Simulation summary

revM06 gives chalcopyrite zinc germanium phosphide (I-42d, #122) (-1% (110) biaxial strain) a calculated minimum vertical band gap of 3.186 eV. Experimentally, unstrained ZnGeP2 (chalcopyrite, I-42d) has a smallest direct gap of 2.37 eV (298 K). HSE06+D3 predicts that trigonal In3Se2S (P3m1, #156) (at p = 6 GPa) has a calculated minimum vertical band gap of 1.536 eV. vdW-DF3-opt2 gives a sheet of GaB3N2P2 (-2% uniaxial strain in its plane, at right angles to a shortest lattice vector) (remark: doubtful: the cell may not be fully relaxed) a calculated minimum vertical band gap of 2.074 eV. DFT-HSE06 predicts that orthorhombic Sr3SiO (Pnma, #62) (+0.75% shear deformation between [100] and [010]) has a calculated minimum vertical band gap of 0.840 eV. In experiments on unstrained Sr3SiO (Pnma), the band gap is 0.84 eV (powder, diffuse reflectance). HLE16 predicts that monoclinic Si2HCl5 (P21/c, #14) has a calculated minimum vertical band gap of 5.763 eV. DFT (LDA) predicts that tetragonal AgLi2PSe4 (I-42m, #121) has a calculated minimum vertical band gap of 1.475 eV. rMGGAC gives rhombohedral PbB2ZrO6 (R-3, #148) (at p = 12 GPa) a calculated minimum vertical band gap of 4.369 eV. mBJ predicts that rhombohedral Zn2HfSnO6 (R3, #146) has a calculated minimum vertical band gap of 3.938 eV. DFT-r2SCAN predicts that monoclinic Li8Se3SO16 (P2, #3) has a calculated minimum vertical band gap of 4.523 eV. vdW-DF-C09 predicts that monoclinic sulfur (C2/c, #15) (-1.5% (100) biaxial strain) has a calculated minimum vertical band gap of 2.266 eV. PBE0-1/3 gives monoclinic AgZnInTe3 (Cm, #8) a calculated minimum vertical band gap of 2.049 eV. evGW@r2SCAN predicts that tetragonal calcium titanate perovskite (+0.8% uniaxial deformation along [100]) has a calculated minimum vertical band gap of 4.970 eV. In the lab, unstrained CaTiO3 (orthorhombic perovskite, Pnma) shows a smallest direct gap of 3.5 eV (Gamma-Gamma, approximate). DFT-HSE06 predicts that monoclinic Ag4Al3GaTe8 (Cm, #8) (-3% uniaxial deformation along [001]) (remark: doubtful) has a calculated minimum vertical band gap of 0.468 eV. r2SCAN+D3(BJ) gives ZrSn2PtSe8 (P2/m) (at 1 GPa) a calculated minimum vertical band gap of 0.619 eV. HSE06+D3 predicts that monoclinic ZrTiSe2S2 (P2/m, #10) (-0.75% (100) biaxial strain) has a calculated minimum vertical band gap of 0.776 eV, a strain energy of 1.504 meV/atom and a mean in-plane stress σ_∥ (positive = tensile) of -1.224 GPa. HSE06+D3 gives rhombohedral GeCl3 (R-3, #148) a calculated minimum vertical band gap of 4.884 eV.